ZrSiS [P4/nmm]; PET-OMAD-S (machine-learned potential); average volume per atom 16.6 Å3/atom [lab value: volume = 16.86 Å³/atom (diffraction)]
BaCaZrTiO6 [#216]; DFT-PBEsol; average volume per atom 13.0 Å3/atom
W2Mo [#139]; EAM (force field); average volume per atom 15.9 Å3/atom
galena (PbS); WC; average volume per atom 25.6 Å3/atom [lab value: volume = 25.86 Å³/atom (120 K, diffraction)]
Cd3F2Br4 [#139]; PET-MAD-S 1.6 (machine-learned potential); average volume per atom 30.1 Å3/atom
MgZnO2 [Cm]; MACE-MPA-0+D3(BJ) (machine-learned potential); average volume per atom 12.0 Å3/atom
ZnSnN2 [#187]; DFT (LDA); average volume per atom 12.7 Å3/atom
In2SeS [#164]; PBE+D3(BJ); average volume per atom 27.6 Å3/atom